As measured, GaSe (phase not stated) has an ionisation energy of 5.4 eV. When a sheet of β-GaSe (space group P63/mmc) (2 layers) is calculated with PBEsol+D3(BJ)+SOC, the valence band maximum below the vacuum level is 5.5 eV.
As measured, bulk Al2Se3 (Cc) has a band gap of 3.1 eV. When a (010)-oriented surface of aluminum selenide (Al₂Se₃) (space group Cc) (slab thickness = 13.4 Å) is calculated with SCAN, the computed band gap is 2.4 eV.
When Bi₂Sb₄Se₆Te₃ (space group C2/m) is calculated with PET-OMat-S+D3(BJ) (machine-learned potential), the cell volume per atom is 29 Å³ per atom.
When the (110) surface of RbNaClI (space group P4mm) (12.9 Å film) is calculated with PET-OMat-S (machine-learned potential), the surface formation energy is 0.1 J m⁻².
We ran optB88-vdW on the (11-20) surface of InGaAs2 (space group P3m1) (6.3 Å film) and found that its valence band maximum below the vacuum level is 5.3 eV.
We ran GGA-PBE on a neutral missing oxygen atom (v_O) (site 2 of 2) in barium strontium titanium oxide (BaSr₂Ti₃O₉) (space group P-3m1) (30 atoms per supercell, pure elements as reference) and found that its ΔE_f is 5.0 eV.
When a two-dimensional structure of MoSeTe (space group R3m) (3-layer stack) is calculated with r²SCAN (remark: doubtful), the valence band maximum below the vacuum level is 3.5 eV.
When phosphorus at the carbon position (P_C) in GeSiCSn (space group R3m) (1 of 7 replaced) is calculated with GGA-PBEsol (remark: doubtful: it includes the strain energy of another functional's geometry), the ΔE_sub is -1.0 eV.